According to LAK, InAlN2 (P3m1) (ε_biax = +1% in the (0001) plane, all other strains zero) has a calculated smallest direct gap of 1.599 eV. In experiments on Al0.5In0.5N (alloy, wurtzite, P63mc), the optical gap is 2.56 eV (film, sputtered on sapphire, degenerate n-type 10^20-10^21 cm-3, Burstein-Moss shifted).
According to PBEsol, Si5GeSb8 (Pm) has a lattice constant a of 10.78 Å, a lattice constant b of 4.341 Å, a lattice constant c of 10.81 Å, a density of 4.467 g/cm³, a mean distance to the nearest neighbour of 2.624 Å and a β of the conventional cell of 119.2 °.
At the revPBE level, Tl9Sb2AsS9 (P3m1) (+3% (11-20) biaxial strain) shows an electron effective mass of 0.69 m_e.
At the HSE06@PBE level, MgHgS2 (R3m) (-3.6% biaxial strain in the (0001) plane) shows a calculated band gap of 1.8 eV.
At the PBE+U level, Ni3MnGeO7 (P63) shows a largest spin moment on one atom of 3.090 μB.
According to PET-OMat-S (machine-learned potential), GaBP2 (P3m1) (+0.8% (0001) biaxial strain) has an energy relative to the unstrained cell of 1.395 meV/atom and a mean in-plane stress, positive in tension of 1.711 GPa.
According to PBEsol, a sheet of ZrSSe (remark: doubtful) has an electron affinity of 5.2 eV.
According to PBEsol, MoReS2Te2 (Imm2) (+2% biaxial strain in the (001) plane) has a longest distance from Mo to its first shell of neighbours of 2.343 Å and a strain normal to the (001) plane of -2.844 %.
At the MACE-MPA-0+D3(BJ) (machine-learned potential) level, β-indium monoselenide (+0.5% (0001) biaxial strain) shows a volume of 31 Å³/atom.
At the PBEsol level, Ba2InSbSe5 (Cmc21) shows a volume of 29 Å³/atom. When Ba2InSbSe5 (Cmc21) is measured, the volume is 29.56 Å³/atom (153 K, diffraction).
At the PBE level, Al6N5P (Cm) shows a mean distance from the Al site to its 4 nearest neighbours of 1.991 Å.
At the GFN1-xTB (tight binding) level, SnSi3C4 (Amm2) (uniaxial strain ∥ [001]: +3%) shows an energy relative to the unstrained cell of 6.948 meV/atom and a uniaxial stress, positive in tension of 6.474 GPa.
According to HSE03, SnSiGe2 (Cm) (-3% (100) biaxial strain) (remark: doubtful: so small a gap may close between the k-points) has a calculated band gap of 0.0 eV.
According to r²SCAN, Ta2WAl9 (Fmmm) (remark: doubtful: it includes the strain energy of another functional's geometry) has a formation energy of -0.3 eV/atom.
According to LDA (VWN), Ru2Cu (P4/mmm) (fixed Al2Cu cell) has a magnetic moment of 0.0 μB/atom.
At the PBEsol level, Zn2Cd2SeTe3 (C2) shows a lowest optical phonon at the zone centre (negative if imaginary) of 42.21 cm⁻¹.
At the PBE level, wurtzite lithium chloride shows an energy relative to the rocksalt structure of -23.46 meV/atom.
According to PBE, HfTi3O8 (Cmmm) (uniaxial strain ∥ [100]: -1%) has a lattice constant a of 6.556 Å, a lattice constant b of 6.660 Å, a lattice constant c of 6.101 Å, a density of 5.612 g/cm³, a mean distance to the nearest neighbour of 1.976 Å and a shortest distance from Ti to its first shell of neighbours of 1.950 Å.
At the MACE-MPA-0 (machine-learned potential) level, La3TiAl2O9 (P4/mmm) shows a shear modulus (Hill average) of 109.9 GPa, a Young's modulus (Hill average) of 278.4 GPa, an elastic constant C11 of 338.0 GPa, an elastic constant C12 of 132.2 GPa, an elastic constant C13 of 136.8 GPa and an elastic constant C33 of 306.2 GPa.
At the PBE level, matlockite (PbFCl) shows a lowest optical phonon at the zone centre (negative if imaginary) of 37.53 cm⁻¹.
At the SevenNet-0 (machine-learned potential) level, Pb3Si4C3Ge4 (R3m) (remark: doubtful: it includes the strain energy of another functional's geometry) shows a formation energy of 0.5 eV/atom.
According to PBEsol, Sc3Al2N5 (Immm) (remark: doubtful) has a static dielectric constant of 51.
According to PBEsol, SnO2 (P6222) has a volume of 23 Å³/atom. As measured, SnO2 (P42/mnm) has a volume of 11.97 Å³/atom (diffraction).
At the PBE level, Ti2SiGe (Pmmm) (under 5 GPa) shows a lattice constant a of 3.631 Å, a lattice constant b of 3.771 Å, a lattice constant c of 4.337 Å, a density of 5.492 g/cm³, a mean distance to the nearest neighbour of 2.618 Å and a shortest distance from Si to its first shell of neighbours of 2.618 Å.